Calculated properties

formula & symmetry & case & measured & functional & remark & calculated largest energy gap near the Fermi level [eV] & calculated occupied-unoccupied gap [eV] \\
\hline
Bi₂Te₂S & P-1 & Sb on the Bi site (3-fold site), sublattice concentration 1/12 & undoped Bi2Te2S (R-3m): band gap 0.22 eV (polycrystal, from the Seebeck coefficient against temperature) & PBE0+SOC & doubtful: the cells may differ in a second way, such as a distortion that only some of them made, so their differences needn't come from the stated change & 0.882 & 0.882 \\